Ga5CuPd6 (P2/m) | PET-MAD-S 1.6 (machine-learned potential) (remark: doubtful: it relaxed to a cell whose proportions differ from the given one's by over 8%) | volume 14.2 Å³ per atom
ordered Cd0.75Zn0.25Se (I-42m) | Stillinger-Weber (force field) | volume 26.4 Å³ per atom
TlCsO2 (C2/m) | SevenNet-0 (machine-learned potential) | volume 19.1 Å³ per atom
Ga6P5As (C2) | PET-OMAD-S (machine-learned potential) | volume 20.5 Å³ per atom
In2Zn5Te6Se2 (Cm) | DFT-PBEsol | volume 28.8 Å³ per atom
GaCuLa (P-62m) | PET-OMAD-S (machine-learned potential) | volume 19.9 Å³ per atom
Ga5PAs3Sb (Cm) | DFT-PBEsol | volume 23.2 Å³ per atom
Al2GaNi4Y (R-3m) | DFT-PBEsol | volume 14.1 Å³ per atom
Mg2SeCl2 (P-3m1) | MACE-MPA-0+D3(BJ) (machine-learned potential) | volume 21.2 Å³ per atom
Zn4AgBa5 (P4/mmm) | DFT-PBEsol | volume 31.8 Å³ per atom
Pt5Pd3Cr2 (Pm) | mBEEF (remark: not the ground state) | volume 14.5 Å³ per atom
InPdCa2 (P4/mmm) | DFT-PBEsol | volume 24.0 Å³ per atom
Al2Sr3Ge2 (Immm) | DFT-PBEsol | volume 27.5 Å³ per atom
InPt9Hf2 (P4/mmm) | PET-OMAD-S (machine-learned potential) | volume 15.8 Å³ per atom
Pt8Ti (I4/mmm) | DFT-PBEsol | volume 14.9 Å³ per atom; vs measured: volume 14.96 Å³/atom (diffraction)
eta-Sn4Au (Ccce) | PET-OMAD-S (machine-learned potential) | volume 24.8 Å³ per atom; vs measured: Sn4Au (Aea2): volume 24.84 Å³/atom (diffraction)
Pd2Ca2Ge (C2/c) | DFT-PBEsol | volume 20.7 Å³ per atom
PtPdLa4N4 (Cmmm) | vdW-DF3-opt2 | volume 17.7 Å³ per atom
CoSrAsO6 (P312) | DFT-PBEsol | volume 12.3 Å³ per atom
RuLiRbF6 (P312) | DFT-PBEsol | volume 16.4 Å³ per atom
SrHN (I4mm) | DFT-PBEsol | volume 13.9 Å³ per atom
Zn2CdS3 (Cm) | PET-OMAD-S (machine-learned potential) | volume 21.0 Å³ per atom
Cu3SbTe4 (Fmm2) | PET-OMat-S (machine-learned potential) | volume 28.6 Å³ per atom
SnTeS (P42mc) | HSE06+D3(BJ) | volume 29.1 Å³ per atom